Crystal	Symmetry	Case	Theory	Volume [Å³/atom]	measured
MgCdNF	P3m1	-	SevenNet-0 (machine-learned potential)	16	-
ordered In₀.₈Al₀.₂As	#119	-1.6% uniaxial strain parallel to [100]	GGA-PBEsol	27	-
Ag1 Al4 Co1 Ru2	#166	-	DFT-LDA	13	-
Zr3SnO8	Immm	-	r²SCAN	13	-
Sc₂O₃ (scandium(III) oxide)	#167	-	r2SCAN+rVV10	12	Sc2O3 (Ia-3): volume 11.89 Å³/atom (296 K, diffraction)
KYCuO3	Imm2	-	PET-OMAD-S (machine-learned potential)	13	-
ordered Ge₀.₂₅Si₀.₇₅	#156	-	GGA-PBE	21	-
aragonite-type lanthanum borate	-	at a pressure of 6 GPa	r²SCAN	12	LaBO3 (Pnma) at ambient pressure: volume 12.39 Å³/atom (296 K, diffraction)
C1 N1 Nb1 Ta1	#8	+1.2% uniaxial strain parallel to [100]	GGA-PBE	11	-
ordered Cd₀.₅Zn₀.₅Te	#115	-1.5% uniaxial strain parallel to [100]	GGA-PBEsol	31	-
ordered Ge₀.₂₅Si₀.₇₅O₂	#115	at a pressure of 6 GPa	SevenNet-0+D3(BJ) (machine-learned potential)	17	-
ordered In₀.₂₅Ga₀.₇₅Te₀.₂₅Se₀.₇₅	#156	+2% equibiaxial strain in (0001)	MACE-MPA-0+D3(BJ) (machine-learned potential)	28	-
ordered Sn₀.₅Ge₀.₅S	#166	-	GGA-PBE	22	-
Ga2TeSe	R3m	-	PET-OMAD-S+D3(BJ) (machine-learned potential)	25	-
ZrN (zirconium mononitride)	#194	-	RPBE	13	ZrN (Fm-3m): volume 11.99 Å³/atom (diffraction)
Nb1 O6 Pb1 Sr2	#123	at a pressure of 12 GPa	GGA-PBEsol	14	-
As1 Ga1 P2 Se6	#4	-	GGA-PBEsol	24	-
K1 Li1 Se1	#129	-	GGA-PBE	25	volume 24.62 Å³/atom (diffraction)
ordered W₀.₅Mo₀.₅PI	#26	-1.5% equibiaxial strain in (010)	r2SCAN+D3(BJ)	22	-
ordered SnS₀.₃₇₅Se₀.₆₂₅	#12	-	PET-MAD-S 1.6 (machine-learned potential)	26	-
W2MoVS8	Pmm2	+2% uniaxial strain along [001]	GFN1-xTB (tight binding)	17	-
ordered In₀.₂₅Ga₀.₇₅Te	#156	+2% uniaxial strain parallel to [1-100]	PBE+D3(BJ)	31	-
Al4 As2 Ga3 Sb5	#160	-	PW91	29	-
Ca1 Cr1 Lu2 O6	#148	-	revPBE	13	-